formula  symmetry  case  method  result  observed
Zr2Zn  I4/mmm  -  r²SCAN  net magnetic moment μ 0.00 Bohr magnetons per atom  -
6H-SiC  P63mc  Sc on Si's site  r2SCAN, against HSE06's band edges  donor level below the CBM 2.72 eV  -
TiNb3Sn2C2  P3m1  (0001) surface  RPBE  DFT (RPBE) adsorption energy for O* -2.823 eV  -
MgTa2O6  Pbcn  -  HSE  calculated direct gap Eg^dir 5.86 eV  MgTa2O6 (P42/mnm): band gap = 4.28 eV (absorption edge in optical transmission)